First-principles data

When Be$_{2}$Zn$_{2}$TeS$_{3}$ (space group Cm, monoclinic) is calculated with BEEF-vdW, the volume is 19.5 Å³/atom.
When Rh6NiPt (space group Cmmm) is calculated with PBEsol (remark: doubtful: it relaxed to a cell whose proportions differ from the given one's by over 8%), the volume is 13.4 Å³/atom.
We ran HSE06 on AgAu2VSe4 (space group P-42m) and found that its volume is 28.6 Å³/atom.
When La$_{3}$Ru$_{2}$Cu$_{4}$ (space group C2/m, monoclinic) is calculated with PBEsol, the volume is 20.0 Å³/atom.
When PtNiS$_{4}$ (space group P2/m, monoclinic) is calculated with rev-vdW-DF2, the volume is 16.6 Å³/atom.
When Mn$_{2}$Al$_{3}$Si$_{2}$ (space group Cm, monoclinic) is calculated with PBEsol, the volume is 13.1 Å³/atom.
When RhCuAl$_{2}$ (space group Cmme, orthorhombic) is calculated with r²SCAN, the volume is 13.2 Å³/atom.
When Zr$_{4}$GaSi (space group I422, tetragonal) is calculated with r²SCAN, the volume is 19.9 Å³/atom.
When Mn$_{2}$PtAg (space group F222, orthorhombic) is calculated with HISS, the volume is 16.5 Å³/atom.
We ran r²SCAN on Rb$_{2}$TcBr$_{2}$I$_{4}$ (space group C2/m, monoclinic) and found that its volume is 37.3 Å³/atom.
When Pd$_{5}$Ag$_{3}$ (space group Fmmm, orthorhombic) is calculated with PET-MAD-S 1.6 (machine-learned potential), the volume is 15.8 Å³/atom.
We ran r2SCAN+SOC on PtB (space group P$\bar{3}$m1, trigonal) and found that its volume is 11.6 Å³/atom. Experimentally, PtB (P63/mmc) has a volume of 9.91 Å³/atom (diffraction).
We ran r²SCAN on Ca$_{3}$Sc$_{2}$HfAs$_{6}$ (space group C2/m, monoclinic) and found that its volume is 23.1 Å³/atom.
When RbAuBr$_{4}$ (space group P2$_{1}$/c, monoclinic) is calculated with PBEsol, the volume is 33.2 Å³/atom. In experiments on it, the volume is 33.87 Å³/atom (diffraction).
We ran MACE-MPA-0 (machine-learned potential) on La$_{2}$PbSnO$_{6}$ (space group R3, rhombohedral) and found that its volume is 16.7 Å³/atom.
We ran PBEsol on BaSr$_{2}$Au$_{6}$ (space group P6/mmm, hexagonal) and found that its volume is 25.3 Å³/atom.